Simulation summary

| formula | space group | case | experimental value | theory | remark | result |
|---|---|---|---|---|---|---|
| Rb2BaSn2Se4 | C2/m | - | - | r²SCAN | - | calculated min. direct gap 1.007 eV |
| TaMnRuGa | F-43m | - | - | r²SCAN | - | DOS within ~0.2 eV of E_F 0.700 states/eV per atom; mean magnitude of the group velocity on the Fermi surface 2.074 10⁵ m/s; spin polarization near E_F -94.30 %; highest spin magnetic moment among all atomic sites 1.253 Bohr magnetons |
| HfPdAgIn | F-43m | (110) surface, 7.0 Å film | - | HSE | - | work function φ 4.34 eV |
| KNOF2 | Pnma | (100) surface, 6.9 Å film | - | r²SCAN | - | EA 3.05 eV |
| PuBr3 | Cmcm | - | - | rVV10+SOC | - | net magnetization 1.18 μ_B/atom |
| SrMnP | P4/nmm | neutral Sr vacancy, 24-atom cell | - | HSE | - | DOS within ~0.4 eV of E_F 0.330 states/eV per atom; spin polarization near E_F -39.12 %; net spin magnetisation per cell 17.55 Bohr magnetons; highest spin magnetic moment among all atomic sites 2.476 Bohr magnetons |
| Hg6SeTe5 | P2 | neutral Te-on-Hg antisite defect (site 2 of 4), 24-atom supercell, referenced to the pure elements | - | MACE-MPA-0+D3(BJ) (machine-learned potential) | - | E_form 0.47 eV |
| MgZn2Te3 | I-4m2 | - | - | r²SCAN | - | calculated min. direct gap 2.030 eV |
| CaNiAsN | P4/nmm | Ca-site Ba, 1 out of 8 | - | r²SCAN | - | ΔE_sub 0.95 eV |
| NbCrN | P4/nmm | - | - | optB88-vdW | - | DOS within ~0.4 eV of E_F 0.403 states/eV per atom |
| (11-20) InAl3P2Sb2 surface | R3m | 10.5-Å-thick slab | - | DFT-LDA | doubtful: it includes the strain energy of another functional's geometry | surface energy σ 0.68 J/m2 |
| (010) NiCu2Al2 surface | Cm | 3.5-Å-thick slab | - | r²SCAN | doubtful | DOS within ~0.2 eV of E_F 0.334 states/eV per atom |
| Li12Nb4PO13 | P1 | - | - | WC | - | calculated gap between the highest occupied and lowest unoccupied levels 0.000 eV |
| Fe4IrCoSi2 | P-4m2 | Al substituting for Si, 1 in 8 | - | GGA-PBEsol | doubtful: the average over energy may be far from the value at the Fermi level itself, and can even change the other way | DOS within ~0.4 eV of E_F 0.576 states/eV per atom; spin polarization near E_F -9.54 % |
| Ga5N4As | R3m | P substituting for N (site 2 of 4), 1 in 16 | - | r²SCAN | - | lattice parameter a 3.359 Å; lattice parameter c 42.03 Å; mean distance between the dopant and its 4 nearest neighbours 2.235 Å; change in average atomic volume 3.203 % |
| Ni3AgAl4 | P4/mmm | neutral Ni-on-Ag antisite defect, 32-atom supercell | - | r²SCAN+rVV10 | - | DOS within ~0.4 eV of E_F 0.378 states/eV per atom |
| La2Ir4AsP3 | P-4m2 | As-site Si, 1 out of 4 | - | vdW-DF | doubtful: it includes the strain energy of another functional's geometry | ΔE_sub -1.04 eV |
| (110) ZrAg2In surface | P4mm | 6.8-Å-thick slab | - | r²SCAN | - | work function φ 4.12 eV |
| (001) Mg3MoN3 surface | Cmcm | 4.4-Å-thick slab | - | GGA-PBEsol | - | EA 2.92 eV |
| H4NI | P4/nmm | nanosheet, 2-layer | - | r²SCAN+SOC | - | conduction-band effective mass 0.40 m_0 |
| Rh5Cu | C2/m | - | - | HSE | - | calculated band gap E_g 0.00 eV |
| Hf2Zr2S7Se | P3m1 | - | - | DFT-LDA | - | calculated largest energy gap near the Fermi level 0.383 eV; calculated gap between the highest occupied and lowest unoccupied levels 0.383 eV |
| SrMgSn | Pnma | - | volume = 29.35 Å³/atom (diffraction) | PET-OMat-S (machine-learned potential) | - | volume per atom 29.9 Å³/atom |
| LiCuIn2Se4 | I-42m | In-site Sn, 1 out of 8 | - | vdW-DF2 | doubtful: it includes the strain energy of another functional's geometry | ΔE_sub 0.74 eV |
| Ti4Rh5Al | P4/mmm | - | - | N12 | doubtful: it includes the strain energy of another functional's geometry | formation energy per atom -0.78 eV per atom |
| (110) IrRh3 surface | Pmmm | 10.9-Å-thick slab | - | r²SCAN+SOC | doubtful | DOS within ~0.2 eV of E_F 1.325 states/eV per atom |
| (101) Sc2HfP2 surface | P4/mbm | 12.7-Å-thick slab | - | GGA-PBEsol | - | surface energy σ 2.02 J/m2 |
| (010) InAl3P4 surface | Cm | 9.8-Å-thick slab | - | r²SCAN | - | valence band maximum below the vacuum level 5.84 eV |
| Cr23C6-type Co20Al3B6 | - | B-site Br, 1 out of 6 | - | GGA-PBEsol | - | ΔE_sub 4.45 eV |
| (10-10) Zr2Ga surface | P63/mmc | 12.5-Å-thick slab | - | r²SCAN | - | DOS within ~0.2 eV of E_F 1.155 states/eV per atom |
| YBiO2F2 | P-4m2 | neutral Y-on-Bi antisite defect, 24-atom supercell, referenced to the pure elements | - | GGA-PBEsol | - | E_form -6.42 eV |
| Hf3NbCN2 | Imm2 | (100) surface, 11.1 Å film | - | v2-sregTM | - | DOS within ~0.2 eV of E_F 0.497 states/eV per atom |